Computed values

formula; symmetry; case; method; remark; result; experiment
ScRuZn2 intermetallic; I4/mmm; -; r²SCAN; -; "calculated density 7.68 g/cc; signed distance to the hull of all other phases (positive above) -22 meV per atom; atomization energy per atom 3.74 eV atom⁻¹; D(EF) 0.34 per eV per atom"; -
half-Heusler MnPtSb; -; -; r²SCAN; -; net spin moment 1.4 μB per atom; saturation moment per atom = 1.33 μB (C1_b half-Heusler)
In3AlP4; P-43m; -; r²SCAN; -; electronic contribution to the dielectric constant from r2SCAN 8.91; -
zircon-type calcium chromate; -; -; r²SCAN; -; V/N 14 Å³ per atom; volume = 13.89 Å³/atom (diffraction)
tungsten tetrachloride (WCl4); C2/m; -; rev-vdW-DF2; -; "calculated density 4.68 g/cc; signed distance to the hull of all other phases (positive above) -24 meV per atom"; density = 4.6 g/cm³
CsCl-type CaPd; Pm-3m; (221) surface; r²SCAN; -; surface energy σ 0.9 J m⁻²; -
zinc molybdenum nitride ZnMoN2; P63mc; -; r²SCAN; -; net spin moment 0.0 μB per atom; -
silver(III) oxide (Ag2O3); Fdd2; (010) face; r²SCAN; may be polar; surface energy σ 0.9 J m⁻²; -
magnesium zirconium oxide Mg2Zr5O12; P-1; -; r2SCAN+rVV10; -; "calculated density 5.24 g/cc; signed distance to the hull of all other phases (positive above) 50 meV per atom; atomization energy per atom 7.15 eV atom⁻¹"; -
lithium indium aluminum selenide LiIn4AlSe8; P-42m; -; r2SCAN+rVV10; -; calculated Eg 1.4 eV; -
rock-salt ScSb; Fm-3m; -; r²SCAN; -; bulk modulus 71 GPa; bulk modulus = 58 GPa
zirconium palladium oxide Zr4Pd2O; Fd-3m; wavelength: 633, thickness: 10; PBEsol, from the optical spectrum; -; plasma frequency ωp of the free electrons 1.80 eV; -
As2Se; P-3m1; -; r2SCAN+D4; only rough, in a semimetal; intermediate-to-maximum principal plasma frequency ratio 1; -
β-beryllium oxide; -; -; r²SCAN; -; calculated Eg 8.1 eV; BeO (P63mc): band gap = 10.6 eV
Zn3MoN4; Pmn21; (110) surface; r2SCAN+rVV10; -; surface energy σ 1.2 J m⁻²; -
NbVInC; P63mc; -; GGA-PBEsol; -; bulk modulus 171 GPa; -